Calculated properties

PBEsol gives the (101) surface plane of CoPt₅Cu₄ (P4/mmm) (10.8-Å-thick slab) (remark: doubtful: the cells may differ in a second way, such as a distortion that only some of them made, so their differences needn't come from the stated change) a surface energy of 2.21 J/m².
HSE06 predicts that a two-dimensional (2D) nanosheet of MnCoTe₂ (P-4m2) (2 layers thick) has a net magnetic moment of 1.62 μB per atom.
PBEsol predicts that CaNi₄Sb₂ (P4₂/mnm) has a formation energy of -0.35 eV per atom.
rVV10 gives Pb2CdO2Br2 (C2/m) a computed band gap of 2.08 eV.
PBEsol gives galena (PbS) a median energy of the optical transitions of 2.645 eV.
r2SCAN predicts that Fe₆In₂B (P-62m) has a volume of 13.5 Å³ per atom.
PET-MAD-S 1.6 (machine-learned potential) predicts that a neutral Pt self-interstitial (Ptᵢ) in TiSn₂PtS₈ (P2/m) (24-atom supercell, referenced to the pure elements) (remark: doubtful: it includes the strain energy of another functional's geometry) has a formation energy of 0.96 eV.
HSE06 predicts that the (110) surface plane of Rh₄NiIn₅ (P4/mmm) (6.6-Å-thick slab) has a work function of 4.45 eV.
AM05 predicts that Y₂HfP₃ (P-3m1) has a density of states within about 0.4 eV of the Fermi level of 0.262 states/eV per atom.
PBEsol predicts that Rb2NiCl5 (I4mm) (remark: without LO-TO splitting) has a highest zone-center phonon frequency of 361 cm⁻¹.
r2SCAN predicts that a neutral Sc vacancy defect (VSc) in Sc₂ZrPd (P4/mmm) (supercell of 32 atoms) has a density of states within about 0.4 eV of the Fermi level of 0.962 states/eV per atom.
PET-OMat-S (machine-learned potential) gives a neutral Ta vacancy (site 1 of 3) in HfTa5C5 (C2/m) (33-atom cell, from the pure elements) a formation energy of 3.38 eV.
PBEsol+DMFT predicts that MnPd5 (Amm2) has a largest lasting moment of a d shell in the paramagnet of 4.136 μB and a largest instantaneous moment of a d shell of 4.210 μB.
GW (G₀W₀@r2SCAN) gives Cr on the Zn site (CrZn) in stannite Cu₂ZnSnS₄ (on 1 of 5 sublattice sites) a computed gap between filled and empty levels of 0.144 eV.
HSE06 gives the (100) surface plane of MnCo₅Ga₂ (I4/mmm) (10.0-Å-thick slab) a density of states within about 0.2 eV of the Fermi level of 0.215 states/eV per atom, a spin polarisation near the Fermi level of 23.10 % and a largest spin moment on one atom of 4.084 μB.
r2SCAN predicts that As on the S site (AsS) (site 3 of 5) in MgPb₂Sn₂S₅ (R3m) (on 1 of 15 sublattice sites) has a lattice constant a of 4.039 Å, a lattice constant c of 51.28 Å, a mean distance from the doped site to its 6 nearest neighbours of 2.829 Å and a change in volume per atom of 0.388 %.
v2-sregTM predicts that Zr on the Ta site (ZrTa) (site 1 of 2) in TaIr₃ (R-3m) (on 1 of 12 sublattice sites) has a density of states within about 0.4 eV of the Fermi level of 0.418 states/eV per atom.
HSE06 gives the (010) surface plane of Pb₄SnS₃Se₂ (Cm) (8.4-Å-thick slab) an electron affinity of 3.12 eV.
r2SCAN gives the (010) surface plane of CrPt₅ (Cmmm) (17.5-Å-thick slab) a mean distance to the nearest neighbour of 2.704 Å, a distance between the film's outermost nuclei of 15.50 Å and a shortest distance between two atoms of 2.661 Å.
PBEsol predicts that BaSi (Pnma) has a density of states within about 0.4 eV of the Fermi level of 0.462 states/eV per atom.
HSE06 gives Ba on the La site (BaLa) in La₂Cu₂O₅ (P4₂/m) (on 1 of 8 sublattice sites) (remark: doubtful: the cell isn't fully relaxed) a density of states within about 0.4 eV of the Fermi level of 0.188 states/eV per atom.
r2SCAN gives Zr₃Ti₅N₈ (F222) a density of states within about 0.4 eV of the Fermi level of 0.422 states/eV per atom.
r2SCAN gives Ti on the Cr site (TiCr) (site 2 of 5) in Nb₃Cr₅N₄ (P4mm) (on 1 of 20 sublattice sites) (remark: doubtful) a substitution energy of -0.49 eV.
As measured, AgGaSSe (alloy, I-42d) has a band gap of 2.33 eV (nanostructure, UV-vis absorption edge extrapolation). LDA predicts that AgGaSSe (I2₁2₁2₁) has a computed widest gap near the Fermi level of 0.566 eV and a computed gap between filled and empty levels of 0.566 eV.